Simulation summary

TaC2O4 (#8) was studied in r²SCAN+rVV10 (remark: without LO-TO splitting), where its highest Γ-point phonon frequency equals 1843 cm⁻¹.
Within HSE, BaCN2 (#166) (remark: without LO-TO splitting) is found to have a highest Γ-point phonon frequency of 2026 cm⁻¹. Experiment gives BaCN2 (tetragonal, I4/mcm) a highest zone-centre phonon of 1960 cm⁻¹ (powder, FT-IR).
Within r²SCAN, LiDyTi2O6 (#146) (remark: without LO-TO splitting) is found to have a highest Γ-point phonon frequency of 819 cm⁻¹.
KLiSiF6 (#216) was studied in r²SCAN+rVV10 (remark: without LO-TO splitting), where its highest Γ-point phonon frequency equals 712 cm⁻¹.
SrCuSF (#67) was studied in r²SCAN (remark: without LO-TO splitting), where its highest Γ-point phonon frequency equals 391 cm⁻¹.
BiSn2Se3Br (#8) was studied in r²SCAN+rVV10 (remark: without LO-TO splitting), where its highest Γ-point phonon frequency equals 169 cm⁻¹.
Within r²SCAN+rVV10, Rb2TiAs2 (#72) (remark: without LO-TO splitting) is found to have a highest Γ-point phonon frequency of 374 cm⁻¹.
delafossite CuScO2 (R-3m) was studied in r²SCAN (remark: without LO-TO splitting), where its highest Γ-point phonon frequency equals 700 cm⁻¹.
RbBiF6 (#148) was studied in r²SCAN (remark: without LO-TO splitting), where its highest Γ-point phonon frequency equals 552 cm⁻¹.
Within r²SCAN+D4, NbO2Cl (#62) (remark: without LO-TO splitting) is found to have a highest Γ-point phonon frequency of 737 cm⁻¹.
Ra2ZnF6 (#225) was studied in r²SCAN (remark: without LO-TO splitting), where its highest Γ-point phonon frequency equals 452 cm⁻¹.
Within r²SCAN, BiCuS2 (#36) (remark: without LO-TO splitting) is found to have a highest Γ-point phonon frequency of 320 cm⁻¹.
PdGeO3 (#51) was studied in r²SCAN+rVV10 (remark: without LO-TO splitting), where its highest Γ-point phonon frequency equals 809 cm⁻¹.
Na2(H2O2)2(O2) (#12) was studied in HSE (remark: without LO-TO splitting), where its highest Γ-point phonon frequency equals 2765 cm⁻¹.
Within r²SCAN, chalcopyrite CaGeN2 (remark: without LO-TO splitting) is found to have a highest Γ-point phonon frequency of 785 cm⁻¹.
Na3BN2 (#71) was studied in r²SCAN (remark: without LO-TO splitting), where its highest Γ-point phonon frequency equals 1690 cm⁻¹.